Computed values

formula & space group & case & method & remark & result & experiment \\
\hline
Li2ZnSnS4 & P-42c & - & PBEsol & - & electron effective mass 0.32 m_e & - \\
Mg5HgS4Te2 & P3m1 & - & MS0 & - & electron effective mass 0.24 m_e & - \\
cubic Hf3N4 & - & -1.5% equibiaxial strain in (110) & QSGW & - & calculated smallest direct gap 1.991 eV & unstrained Hf3N4 (cubic Th3P4 type, I-43d): band gap 1.8 eV (nearly direct; spectroscopy combined with theory, soft X-ray spectroscopy) \\
TaV5Rh2 & P-4m2 & +1% equibiaxial strain in (001) & PET-OMAD-S (machine-learned potential) & - & E_strained − E_unstrained 3.560 meV per atom; average in-plane stress (tensile positive) 4.074 GPa & - \\
Hf2Sn & I4/mmm & +1.5% equibiaxial strain in (001) & r2SCAN+SOC & doubtful: the average over energy may be far from the value at the Fermi level itself, and can even change the other way & electronic density of states near the Fermi level (within about 0.2 eV) 0.489 states/eV per atom & - \\
Mn3Pt4Ni & Cmmm & +3.6% uniaxial strain along [100] & r²SCAN & - & electronic density of states near the Fermi level (within about 0.4 eV) 0.571 states/eV per atom; largest on-site spin moment 3.928 μB & - \\
La3CuGeS7 & P63 & - & HSE06 & - & V/N 22.8 Å3/atom & volume 22.41 Å³/atom (296 K, diffraction) \\
Y6Al3O2 & I4/mmm & - & SevenNet-l3i5 (machine-learned potential) & without LO-TO splitting & ω_max(Γ) 278 cm^-1 & - \\
LiYO2 & P4/nmm & - & r2SCAN+D3(BJ) & - & electron effective mass 0.56 m_e & - \\
IrRu5 & Cmmm & -3% biaxial strain parallel to (001), zero out-of-plane strain & PBEsol & - & electronic density of states near the Fermi level (within about 0.2 eV) 0.894 states/eV per atom; E_strained − E_unstrained 68.93 meV per atom; average in-plane stress (tensile positive) -28.93 GPa & - \\
WRuCo & P63/mmc & - & RPA@r2SCAN & - & heat of formation 0.05 eV per atom & - \\
BiVCl6 & R-3 & uniaxially strained by +2% along [0001] & PBEsol & - & electronic density of states near the Fermi level (within about 0.2 eV) 0.700 states/eV per atom; spin polarisation near the Fermi level 100 %; largest on-site spin moment 1.806 μB; E_strained − E_unstrained 1.104 meV per atom; uniaxial stress (tension positive) 0.762 GPa & - \\
C3H9Br2IO & C2/c & - & HSE06 & doubtful & directional harmonic mean hole mass ⟨1/mh*⟩⁻¹ 3.406 m_e & - \\
C8H10ClN3O & P-1 & at 0.5 GPa & r2SCAN+D3(BJ) & - & lowest optical phonon frequency at Γ (imaginary shown as negative) 49.46 cm^-1 & - \\
Ta2NbVO10 & Cm & - & PET-OMat-S (machine-learned potential) & - & lowest optical phonon frequency at Γ (imaginary shown as negative) -230.4 cm^-1 & - \\
CsSbN2 & Fd-3m & at 4 GPa & HSE06 & - & calculated smallest direct gap 1.959 eV & - \\